Computed values

monoclinic copper germanium sulfide | DFT (r2SCAN) | r2SCAN-BTE κ_l ∥ a at 300 K: 6.26 W m⁻¹ K⁻¹ | BTE-calculated b-direction phonon thermal conductivity κ_ph at 300 K in r2SCAN: 6.02 W m⁻¹ K⁻¹ | c-axis phonon thermal conductivity κ_ph at T = 300 K (Boltzmann transport equation, r²SCAN meta-GGA): 6.21 W m⁻¹ K⁻¹ | phonon mean free path at 50% cumulative lattice thermal conductivity at 300 K (BTE, r2SCAN): 139.4 nm | average LTC at 300 K excluding isotope scattering, from r2SCAN Boltzmann transport calculations: 6.12 W m⁻¹ K⁻¹ | Γ_4ph/Γ_total of heat-carrying phonons at 300 K (r2SCAN, BTE): 12.7 %; vs measured: thermal conductivity 1.2 W/(m K) (polycrystal, 298 K)
Al4SnSb2Te (I-42m) | r2SCAN+rVV10 | r2SCAN-BTE κ_l ∥ a at 300 K: 28.18 W m⁻¹ K⁻¹ | BTE-calculated b-direction phonon thermal conductivity κ_ph at 300 K in r2SCAN: 28.18 W m⁻¹ K⁻¹ | c-axis phonon thermal conductivity κ_ph at T = 300 K (Boltzmann transport equation, r²SCAN meta-GGA): 24.33 W m⁻¹ K⁻¹ | phonon mean free path at 50% cumulative lattice thermal conductivity at 300 K (BTE, r2SCAN): 279.2 nm | average LTC at 300 K excluding isotope scattering, from r2SCAN Boltzmann transport calculations: 28.42 W m⁻¹ K⁻¹ | Γ_4ph/Γ_total of heat-carrying phonons at 300 K (r2SCAN, BTE): 15.0 %
PdMn5S8 (#216) | DFT (r2SCAN) (remark: without scattering by electrons or spins; metallic, and in good metals electrons carry most of the heat; the lattice part leaves out scattering by electrons, so may be too high) | r2SCAN-BTE κ_l ∥ a at 300 K: 4.35 W m⁻¹ K⁻¹ | BTE-calculated b-direction phonon thermal conductivity κ_ph at 300 K in r2SCAN: 4.35 W m⁻¹ K⁻¹ | c-axis phonon thermal conductivity κ_ph at T = 300 K (Boltzmann transport equation, r²SCAN meta-GGA): 4.35 W m⁻¹ K⁻¹ | average LTC at 300 K excluding isotope scattering, from r2SCAN Boltzmann transport calculations: 4.37 W m⁻¹ K⁻¹ | lattice thermal conductivity along the most conductive direction at 300 K (BTE, r2SCAN): 4.35 W m⁻¹ K⁻¹
Cu2SiTe3 (#9) | r2SCAN+rVV10 | r2SCAN-BTE κ_l ∥ a at 300 K: 7.17 W m⁻¹ K⁻¹ | BTE-calculated b-direction phonon thermal conductivity κ_ph at 300 K in r2SCAN: 6.76 W m⁻¹ K⁻¹ | c-axis phonon thermal conductivity κ_ph at T = 300 K (Boltzmann transport equation, r²SCAN meta-GGA): 6.99 W m⁻¹ K⁻¹ | phonon mean free path at 50% cumulative lattice thermal conductivity at 300 K (BTE, r2SCAN): 149.1 nm | average LTC at 300 K excluding isotope scattering, from r2SCAN Boltzmann transport calculations: 7.06 W m⁻¹ K⁻¹ | Γ_4ph/Γ_total of heat-carrying phonons at 300 K (r2SCAN, BTE): 13.2 %
InGeTe3 (#162) | r2SCAN+rVV10 | r2SCAN-BTE κ_l ∥ a at 300 K: 2.26 W m⁻¹ K⁻¹ | BTE-calculated b-direction phonon thermal conductivity κ_ph at 300 K in r2SCAN: 2.26 W m⁻¹ K⁻¹ | c-axis phonon thermal conductivity κ_ph at T = 300 K (Boltzmann transport equation, r²SCAN meta-GGA): 0.77 W m⁻¹ K⁻¹ | phonon mean free path at 50% cumulative lattice thermal conductivity at 300 K (BTE, r2SCAN): 35.9 nm | average LTC at 300 K excluding isotope scattering, from r2SCAN Boltzmann transport calculations: 1.78 W m⁻¹ K⁻¹ | Γ_4ph/Γ_total of heat-carrying phonons at 300 K (r2SCAN, BTE): 7.2 %; vs measured: InGeTe3 (R-3): thermal conductivity 0.75 W/(m K) (polycrystal, 95% dense, 295 K, laser flash)
VBa4N4 (#2) | r2SCAN+rVV10 | r2SCAN-BTE κ_l ∥ a at 300 K: 1.38 W m⁻¹ K⁻¹ | BTE-calculated b-direction phonon thermal conductivity κ_ph at 300 K in r2SCAN: 1.25 W m⁻¹ K⁻¹ | c-axis phonon thermal conductivity κ_ph at T = 300 K (Boltzmann transport equation, r²SCAN meta-GGA): 1.14 W m⁻¹ K⁻¹ | phonon mean free path at 50% cumulative lattice thermal conductivity at 300 K (BTE, r2SCAN): 13.6 nm | average LTC at 300 K excluding isotope scattering, from r2SCAN Boltzmann transport calculations: 1.29 W m⁻¹ K⁻¹ | Γ_4ph/Γ_total of heat-carrying phonons at 300 K (r2SCAN, BTE): 8.1 %
chromium sulfide chloride (#59) | r2SCAN+rVV10 (remark: without scattering by spins) | r2SCAN-BTE κ_l ∥ a at 300 K: 32.34 W m⁻¹ K⁻¹ | BTE-calculated b-direction phonon thermal conductivity κ_ph at 300 K in r2SCAN: 13.26 W m⁻¹ K⁻¹ | c-axis phonon thermal conductivity κ_ph at T = 300 K (Boltzmann transport equation, r²SCAN meta-GGA): 1.40 W m⁻¹ K⁻¹ | average LTC at 300 K excluding isotope scattering, from r2SCAN Boltzmann transport calculations: 16.57 W m⁻¹ K⁻¹ | lattice thermal conductivity along the most conductive direction at 300 K (dispersion-corrected r2SCAN): 32.3 W m⁻¹ K⁻¹
ordered MoTe0.5Se1.5 (#156) | r2SCAN+rVV10 | r2SCAN-BTE κ_l ∥ a at 300 K: 38.58 W m⁻¹ K⁻¹ | BTE-calculated b-direction phonon thermal conductivity κ_ph at 300 K in r2SCAN: 38.58 W m⁻¹ K⁻¹ | c-axis phonon thermal conductivity κ_ph at T = 300 K (Boltzmann transport equation, r²SCAN meta-GGA): 1.74 W m⁻¹ K⁻¹ | phonon mean free path at 50% cumulative lattice thermal conductivity at 300 K (BTE, r2SCAN): 110.8 nm | average LTC at 300 K excluding isotope scattering, from r2SCAN Boltzmann transport calculations: 28.40 W m⁻¹ K⁻¹ | Γ_4ph/Γ_total of heat-carrying phonons at 300 K (r2SCAN, BTE): 2.4 %